Co<sub>4</sub>NbTi (F-43m), Al on the Co site, substitution level 1/16
functional: GGA-PBE
substitution energy E<sub>sub</sub>: -0.67 eV

α-HGaO<sub>2</sub>
functional: MACE-MPA-0 (machine-learned potential)
volume: 8.5 Å³/atom
lab value: volume 8.19 Å³/atom (diffraction)

GeSn<sub>2</sub>Si<sub>3</sub>N<sub>8</sub> (Pm)
functional: GGA-PBEsol
remark: doubtful
hole effective mass m<sub>h</sub>* harmonically averaged over directions: 1.792 m₀

(1 1 0)-oriented vacancy-ordered double perovskite SnCs<sub>2</sub>Cl<sub>6</sub> surface, 7.3 Å thick
functional: HSE06@PBE
computed lowest direct bandgap: 4.325 eV
lab value: bulk SnCs2Cl6 (Fm-3m): optical gap 4.66 eV (diffuse reflectance)

CoPd (Pmmm), (110) surface, 4.2 Å film
functional: optB88-vdW
magnetic moment per atom: 1.06 μB/atom

(0 0 1)-oriented NbTa<sub>2</sub>Si<sub>6</sub> surface (C222), 19.8 Å thick
functional: r²SCAN
computed energy gap: 0.00 eV

Rb<sub>3</sub>CsBr<sub>2</sub>I<sub>2</sub> (I4mm)
functional: PET-OMat-S (machine-learned potential)
formation energy: -1.70 eV per atom

(0 1 0)-oriented beta-WP<sub>2</sub> surface, 22.4 Å thick
functional: RPBE
remark: doubtful: it includes the strain energy of another functional's geometry
E<sub>surf</sub>: 1.25 J m⁻²

Cu<sub>4</sub>RbS<sub>3</sub> (P4/mmm), P on the S site (8-fold site), substitution level 1/12
functional: r²SCAN
remark: doubtful: it includes the strain energy of another functional's geometry
substitution energy E<sub>sub</sub>: 0.05 eV

(0 0 1)-oriented PtZrSi surface (Pnma), 7.5 Å thick
functional: GGA-PBEsol
vacuum work function: 4.01 eV

(1 0 0)-oriented SiO<sub>2</sub> surface (Pna2<sub>1</sub>), 10.2 Å thick
functional: revPBE
ionization energy: 6.78 eV
lab value: SiO2 (amorphous): ionisation energy 9.4 eV

Cd2V2O7 (C2/m)
functional: PET-OMat-S (machine-learned potential)
volume: 14.9 Å³/atom
lab value: Cd2V2O7 (P-1): volume 12.79 Å³/atom (296 K, diffraction)

Zn<sub>4</sub>SrBa<sub>7</sub>S<sub>12</sub> (Pm)
functional: GGA-PBE
average distance from Sr to its 7 nearest neighbors: 3.136 Å
average distance from Ba to its 7 nearest neighbors: 3.234 Å

Al<sub>3</sub>CuHf<sub>2</sub> (Cm)
functional: GGA-PBEsol
volume: 16.6 Å³/atom

MoW (Cmme), neutral Mo vacancy, W-rich limit, 36-atom supercell under -1.6% (001) biaxial strain ({110} of the parent cubic lattice)
functional: GGA-PBEsol
remark: doubtful
defect formation enthalpy ΔH<sub>f</sub>: 3.18 eV

SnSi<sub>4</sub>CGe<sub>4</sub> (Imm2)
functional: GGA-PBE
volume: 20.6 Å³/atom

Bi<sub>2</sub>Na<sub>2</sub>S<sub>3</sub>O (Imm2)
functional: r²SCAN
formation energy: -0.91 eV per atom

Si2CGe (P3m1), Ga substituting for Si (3-fold site), 1 in 18
functional: PW91
density of states within about 0.4 eV of the Fermi energy: 0.159 states/eV per atom

MgI<sub>2</sub>, Cl on the I site in a sheet, substitution level 1/24
functional: HSE
electron affinity χ: 2.55 eV

ordered HfS0.5Se0.5Te (P3m1)
functional: PBE+D3(BJ)
lattice parameter along the a axis: 3.768 Å
c-axis length: 12.61 Å

alpha-Pd<sub>3</sub>Nb
functional: GGA-PBEsol
volume: 15.0 Å³/atom
lab value: volume 15.01 Å³/atom (diffraction)

ZrHf<sub>3</sub>N<sub>4</sub> (I4/mmm), neutral N vacancy (next to 4 Hf and 2 Zr), 32-atom supercell, referenced to the pure elements
functional: GGA-PBE
defect formation enthalpy ΔH<sub>f</sub>: 3.05 eV

ThRh2Si2 (I4/mmm), (100) surface, 4.1 Å film
functional: r²SCAN
density of states within about 0.2 eV of the Fermi energy: 0.856 states/eV per atom

Ge3Si3N8 (Pm), C substituting for N (site 1 of 8), 6.25% C
functional: PBE+D3
net μ<sub>spin</sub> per cell: 1 μ_B
maximum spin magnetic moment on a single atom: 0.553 μ_B

(1 0 0)-oriented NiCoSi<sub>4</sub> surface (P4/nmm), 7.5 Å thick
functional: r²SCAN
remark: doubtful: it includes the strain energy of another functional's geometry
E<sub>surf</sub>: 1.69 J m⁻²

Mo<sub>7</sub>WN<sub>8</sub> (Cm), neutral Mo vacancy (site 5 of 5), 32-atom supercell, referenced to the pure elements
functional: r²SCAN
defect formation enthalpy ΔH<sub>f</sub>: 0.88 eV

alpha-SnO, atomically thin sheet, thickness of 3 layers
functional: LDA
computed energy gap: 0.52 eV
lab value: SnO (P4/nmm): optical gap 4.2 eV (nanostructure, 1 layer, electron energy-loss onset)

MoSeTe (R3m), atomically thin sheet, thickness of 5 layers
functional: LDA
remark: doubtful
vacuum work function: 5.55 eV

Bi<sub>2</sub>OS<sub>2</sub>, atomically thin sheet
functional: GGA-PBE
electron affinity χ: 4.17 eV

Hg<sub>5</sub>Se<sub>2</sub>Te<sub>3</sub> (R3m)
functional: PET-OMAD-S (machine-learned potential)
volume: 32.3 Å³/atom

rhombohedral CrCl<sub>3</sub>
functional: r2SCAN+rVV10
volume: 22.1 Å³/atom
lab value: CrCl3 (P3212): volume 22.60 Å³/atom (diffraction)

(11-20)-oriented Ge<sub>3</sub>Si surface (R3m), hydrogen-terminated film, 4.0 Å thick
functional: GGA-PBE
computed energy gap: 2.20 eV